Calculated properties

GFN1-xTB (tight binding) run on Ga3Al4P6As (R3m) finished: volume = 22.0 Å3/atom
DFT-HSE06 run on Ru3Ir2PdNi6 (Pmm2), on the lattice of Fe3Ir2PdNi6 finished: computed bandgap energy = 0.00 eV
SCAN run on Ni5B2 (Cmmm), spins ferromagnetic finished: mean density of states in a window of roughly ±0.4 eV centred on E_F = 0.650 states/eV per atom, spin polarization near the Fermi level = -29.49 %, largest single-site spin moment (m_max) = 0.791 μB
AK13 run on CaGaNO (Pca2_1) finished: computed smallest direct gap = 3.628 eV
DFT-PBEsol run on MoIr3Pt4 (I4/mmm), on the lattice of MoCo3Pt4 finished: computed bandgap energy = 0.00 eV
GAM run on Mn3Co4Al (Cmmm), +1.5% biaxial strain in the (001) plane finished: net magnetic moment μ = 1.74 μB per atom
r2SCAN+rVV10 run on In2Al6Sb5As3 (P3m1) finished: volume = 28.1 Å3/atom
DFT-r2SCAN run on SnGe3C6 (I-4m2) finished: mean density of states in a window of roughly ±0.2 eV centred on E_F = 0.061 states/eV per atom
r2SCAN+D3(BJ) run on Ag2BiSbO4 (C2) finished: effective mass of electrons = 0.72 m₀
DFT-PBEsol run on Cd2Al (Immm) finished: a-axis length = 2.950 angstrom, unit cell dimension b = 4.229 angstrom, cell parameter along the c axis = 9.554 angstrom, crystallographic density D_x = 7.017 g cm⁻³, average nearest-neighbour interatomic distance = 2.950 angstrom
rMS-RPBEl run on PdFeCl4 (I-4), spins up-up-down-down finished: computed bandgap energy = 0.19 eV
DFT-HSE06 run on Fe13CoIr2 (P4/mmm) finished: volume = 12.7 Å3/atom
MS1 run on Mg3La3Pt2Pd (P-62m), -0.5% biaxial strain in the (0001) plane finished: volume = 23.2 Å3/atom
DFT-r2SCAN run on MgBeHg2Te4 (P3m1) finished: volume = 31.9 Å3/atom
rev-vdW-DF2 run on TiWIr6 (P-6m2) (remark: doubtful: it includes the strain energy of another functional's geometry) finished: formation energy from the elements = -0.56 eV per atom
DFT-PBEsol run on Mg2SnSiAs4 (I-4) finished: strong-absorption onset (α = 10 μm⁻¹) = 1.801 eV, power reflection coefficient at 589 nm = 43.14 %, refractive index at 589 nm = 4.330, extinction coefficient at 589 nm = 1.432, refractive index at 193 nm = 1.211, extinction coefficient at 193 nm = 2.432
DFT-r2SCAN run on Pt2PdNi3 (P2/m) finished: net magnetic moment μ = 0.60 μB per atom
DFT-PBEsol run on Au3InSnBi (R3) finished: volume = 22.8 Å3/atom
DFT (LDA) run on Mg2STe (I-42d) finished: G_VRH = 14.27 GPa, Young's modulus (Voigt–Reuss–Hill average) = 38.92 GPa, c11 = 58.15 GPa, c12 = 41.89 GPa, c13 = 42.49 GPa
DFT-r2SCAN run on Nb3Au (Pm-3n) finished: a-axis length = 5.214 angstrom, crystallographic density D_x = 11.14 g cm⁻³, average nearest-neighbour interatomic distance = 2.684 angstrom, d_min(Nb–first shell) = 2.607 angstrom, longest Nb–neighbour distance in the first coordination sphere = 3.193 angstrom [experiment: a = 5.21 Å (A15)]
r2SCAN+rVV10 run on In4SSeTe4 (Cm) finished: mean density of states in a window of roughly ±0.2 eV centred on E_F = 0.138 states/eV per atom
DFT-PBEsol run on W3Mo2N5 (Cm), -0.5% biaxial strain in the (001) plane finished: volume = 10.0 Å3/atom
DFT-HSE06 run on rock-salt BaS (Fm-3m) finished: bulk modulus K = 44 GPa [experiment: bulk modulus = 55.1 GPa (high-pressure X-ray diffraction)]
DFT-PBEsol run on Ta2Au (Fmmm) finished: volume = 17.2 Å3/atom
DFT-r2SCAN run on Fe2Co2Cu5Au3 (Cm), on the lattice of Fe2Co2Ni5Au3 finished: mean density of states in a window of roughly ±0.4 eV centred on E_F = 0.525 states/eV per atom, spin polarization near the Fermi level = -49.86 %, largest single-site spin moment (m_max) = 3.116 μB
DFT-r2SCAN run on Sr2Cu3O5 (Cmmm) finished: mean density of states in a window of roughly ±0.2 eV centred on E_F = 0.312 states/eV per atom
HSE06+SOC run on KNaMnH6 (I-4m2) finished: net magnetic moment μ = 0.33 μB per atom
r2SCAN+D3(BJ) run on C6H10Br2HgN2S4 (P-1), at 6 GPa finished: computed bandgap energy = 2.85 eV
r2SCAN+rVV10 run on La3Fe2O7 (I4/mmm) finished: formation energy from the elements = -2.90 eV per atom
DFT-PBEsol run on KLiPb2S3 (Cm) (remark: doubtful) finished: cell parameter along the c axis = 7.690 angstrom
BEEF-vdW run on InAl3SbAs3 (Pmm2) finished: hole effective mass (harmonic mean over directions) = 0.148 m₀, G_VRH = 32.55 GPa, Young's modulus (Voigt–Reuss–Hill average) = 81.78 GPa, ν (Hill average) = 0.256, Vickers hardness H_V from an empirical formula = 4.915 GPa
DFT-PBEsol run on Sc4AsSb2Bi (P2/m) finished: formation energy from the elements = -1.01 eV per atom